Computed values

tetragonal Co₂CrSe₄ (P4̄2m) | vdW-DF-cx (remark: doubtful: it includes the strain energy of another functional's geometry) | formation energy -0.2 eV/atom
MoAlC (P4/nmm) | r2SCAN meta-GGA | resistivity times mean free path, ρλ (along c) 26.45 10⁻¹⁶ Ω m²
monoclinic NbO₈P₂Sr (C2/m) | r2SCAN meta-GGA | volume 14 Å³/atom
monoclinic AlCuSSe (Cm) | HSEsol | energy of mixing from CuAlSe2 and CuAlS2 in the P3m1 structure 14.67 meV/atom
Au2AgNiIn2 (C2), +2% biaxial strain in the (010) plane | r2SCAN meta-GGA | density of states within about 0.2 eV of the Fermi level 0.407 states/eV per atom | energy relative to the unstrained cell 4.410 meV/atom | mean in-plane stress, positive in tension 1.749 GPa
orthorhombic LaPd₄Zn (Cmmm) | HSE06 hybrid DFT | elastic Debye temperature 264.9 K
hexagonal Ge₂SiTi₃W₃ (P6̄2m) | GGA-PBEsol | volume 15 Å³/atom
tetragonal CaCdCs₂P₂ (P4̄m2) | N12 (remark: without LO-TO splitting) | highest zone-center phonon frequency 283 cm-1
monoclinic Br₃CaClInTl (Cm) | GGA-PBEsol | highest zone-centre vibration of the computed cell 231.3 cm⁻¹ | energy of mixing from CaTlInBr4 and CaTlInCl4 in the Cm structure 5.506 meV/atom
monoclinic AgCuGa₂S₂Te₂ (C2) | HISS | mean electron effective mass 0.18 m_e
tetragonal AgCaSi₂Zn (I4̄m2) | GGA-PBEsol (remark: without LO-TO splitting) | highest zone-center phonon frequency 456 cm-1
tetragonal CuNi₂Y₃ (P4/mmm) | BEEF-vdW | density of states within about 0.2 eV of the Fermi level 0.742 states/eV per atom
CsGeSbI6 (P312) | optB88-vdW (remark: doubtful: it relaxed to a cell whose proportions differ from the given one's by over 8%) | theoretical smallest direct gap 2.284 eV
monoclinic GePSc₄Se₂ (P2/m) | HSE06 hybrid DFT | volume 20 Å³/atom
4H-Ag (P63/mmc) | EAM (force field) | volume 17 Å³/atom; vs measured: volume = 18.04 Å³/atom (diffraction)
orthorhombic B₄Rh₂Ta (Immm), under uniaxial strain of -1.5% in the [001] direction | GGA-PBEsol | theoretical band gap 0.0 eV
tetragonal Fe₂NbPdTi₂ (I4/mmm) | MACE-MPA-0 (machine-learned potential) | volume 14 Å³/atom
orthorhombic Se₂SnZn (Pmmn) | optPBE-vdW | volume 28 Å³/atom
cubic AgPdZn₂ (Fm3̄m) | r2SCAN meta-GGA | phonon-limited resistivity at 300 K 6 μΩ cm
body-centered cubic V, initial structure: BCC | r2SCAN meta-GGA | density of states within about 0.2 eV of the Fermi level 1.699 states/eV per atom | mean Fermi velocity 4.101 10⁵ m/s
trigonal IrLiSe₂ (P3̄m1) | DSH | theoretical band gap 1.7 eV
rhombohedral GeInSbSe₄ (R3m), shear strain of +6.75% between the [112̄0] and [0001] directions | HSE06 hybrid DFT | theoretical smallest direct gap 0.273 eV
cubic Ge₆O₈Si (F4̄3m) | MACE-MPA-0 (machine-learned potential) | longitudinal speed of sound in a polycrystal 4.365 km/s | transverse speed of sound in a polycrystal 2.292 km/s | elastic Debye temperature 302.9 K
tetragonal B₂Co₂La (I4/mmm), (001) biaxial strain, ε = -3% | r2SCAN meta-GGA | strain normal to the (001) plane 2.930 %